Calculated properties

According to rSCAN, CHf (space group P6_3/mmc) has a density of states within about 0.2 eV of the Fermi energy of 0.203 states/eV per atom.
At the GGA-PBE level, CdMoTa2 (space group Fm-3m) (remark: without LO-TO splitting) shows a highest-frequency Γ mode without LO–TO splitting of 187 cm^-1.
According to r²SCAN, ordered W1.5Mo0.5IrCu (space group Pm) ((010)-plane biaxial strain: +1.5%) has a first-shell Cu bond distance (max.) of 2.881 Å and a strain along the (010) plane normal of -1.026 %.
According to rSCAN, GaInLaNi (space group Cmmm) has a calculated band gap of 0.00 eV.
According to GGA-PBE, Sr2HfSnO6 (space group P4/m) (remark: doubtful: it includes the strain energy of another functional's geometry) has a ΔEf of -2.75 eV per atom.
At the PET-OMat-S (machine-learned potential) level, BaCsSb4 (space group Pm) ((100)-plane biaxial strain: +1%) shows a volume of 41.8 Å³/atom.
According to r²SCAN, pyrite-type P2Pt (space group Pa-3) ((001)-plane biaxial strain: +1.5%) has a strain energy of 10.06 meV atom⁻¹ and a mean in-plane stress (negative in compression) of 6.767 GPa.
At the PBE+D3 level, wurtzite CdTe (space group P6_3mc) shows a volume of 35.0 Å³/atom. In the lab, CdTe (F-43m) shows a volume of 34.01 Å³/atom (diffraction).
At the HSE06@PBE level, wurtzite SeZn (pressurized to 2 GPa) shows a calculated band gap of 2.48 eV. Experimentally, SeZn (wurtzite, P63mc) at ambient pressure has a band gap of 2.83 eV.
According to MACE-MPA-0 (machine-learned potential), ordered Cd0.5Hg0.5S (space group P-4m2) (+2% strain along [110], no Poisson relaxation) has a lowest optical phonon frequency at Γ (imaginary shown as negative) of 35.22 cm^-1.
At the GGA-PBE level, alpha-quartz GeO2 ((0001)-plane biaxial strain: -1.2%) shows a strain energy of 0.925 meV atom⁻¹ and a mean in-plane stress (negative in compression) of -0.891 GPa.
According to PBE+D3(BJ), I2LaN2Sb (space group Pmm2) (pressurized to 4 GPa) has a unit cell dimension a of 3.786 Å, a b of 4.086 Å, a lattice constant c of 9.384 Å, a crystal density of 6.206 g cm⁻³, a mean nearest-neighbor separation of 2.469 Å and a min. Sb–1NN distance of 2.102 Å.
At the AM05 level, tetrataenite (FeNi) ((001)-plane biaxial strain: -1%) (remark: without LO-TO splitting) shows a highest-frequency Γ mode without LO–TO splitting of 310 cm^-1.
According to GGA-PBEsol, ordered Sn0.25Ge0.25Si0.5O2 (space group Pm) (+2% equibiaxial strain in (001), other strain components zero) has a mean in-plane stress (negative in compression) of 10.71 GPa.
At the r²SCAN level, Ga2TeS (space group Fmmm) shows a unit cell dimension a of 6.452 Å, a b of 11.08 Å, a lattice constant c of 11.42 Å, a crystal density of 4.864 g cm⁻³ and a mean nearest-neighbor separation of 2.616 Å.
According to rev-vdW-DF2, ZrSi3C2Ge2 (space group P3m1) has a volume of 15.6 Å³/atom.
At the PET-MAD-S 1.6 (machine-learned potential) level, CsCl-type AuZn shows a ΔEf of -0.22 eV per atom. In experiments on AuZn (Pm-3m), the formation enthalpy is -46.1 kJ/mol (298 K).
At the GGA-PBE level, CdSnO3 (space group C2/m) shows a min. Cd–1NN distance of 2.157 Å and a first-shell Cd bond distance (max.) of 2.260 Å.
At the PET-OMat-S (machine-learned potential) level, AsGaInN (space group R3m) ((11-20)-plane biaxial strain: +1%) shows a strain energy of 0.986 meV atom⁻¹ and a mean in-plane stress (negative in compression) of 0.778 GPa.
According to GGA-PBEsol, As2CuP2Pd5 (space group Fmm2) has a volume of 17.4 Å³/atom.
At the PBE+D3 level, wurtzite InSb (space group P63mc) shows a lowest optical phonon frequency at Γ (imaginary shown as negative) of 28.50 cm^-1.
At the HSE06@PBE level, S2Zr (space group P2_1/c) shows a calculated Eg^dir of 2.013 eV.
According to GW (G0W0@LDA), Al3AsP2 (space group P3m1) has a calculated band gap of 1.80 eV.
According to GGA-PBE, a sheet of In2SeS has a unit cell dimension a of 4.001 Å, a mean nearest-neighbor separation of 2.617 Å and a vertical distance between the top and bottom atoms of 5.279 Å.
According to GGA-PBE, Li2PbSn (space group Fm-3m) (under +4.5% shear between [110] and [001]) has a strain energy of 2.930 meV atom⁻¹ and a shear stress component of 1.085 GPa.
At the r2SCAN+rVV10 level, NbSSe3W (space group P3m1) shows a ΔEf of -0.86 eV per atom.
According to r2SCAN+D3(BJ), AgAsHgTe3 (space group Cc) has a ΔEf of -0.06 eV per atom.
According to AM05, C4PbSi3 (space group P3m1) ([11-20] axis strained uniaxially by +0.75%) has a strain energy of 0.735 meV atom⁻¹ and a stress along the uniaxial loading direction (positive for tension) of 2.527 GPa.
At the optB86b-vdW level, Heusler Cu2NiSn (remark: doubtful: it includes the strain energy of another functional's geometry) shows a ΔEf of 0.02 eV per atom. In experiments on Cu2NiSn (alloy, Fm-3m), the formation enthalpy is -0.1461 eV/atom (298 K, tin solution drop calorimetry).
At the GGA-PBE level, a two-dimensional crystal of ordered In0.5Ga0.5S (uniaxial Δa/a0 = -0.5%, with a the shortest lattice vector) (remark: doubtful) shows a hole eff. mass (directional harmonic avg.) of 3.300 m_e.
At the PBE+D3(BJ) level, A-type La2O3 ((0001)-plane biaxial strain: +0.5%) shows a calculated band gap of 3.78 eV. Experiment gives unstrained La2O3 (P-3m1) a band gap of 6.0 eV (indirect, approximate).
According to r²SCAN, GeMg2S4Zn (space group P4mm) (under +4.5% shear between [100] and [001]) has a first-shell Ge bond distance (max.) of 2.787 Å.